DFT results

antiperovskite InSc3N by HISS => volume 18 Å³/atom [expt.: volume = 17.60 Å³/atom (diffraction)]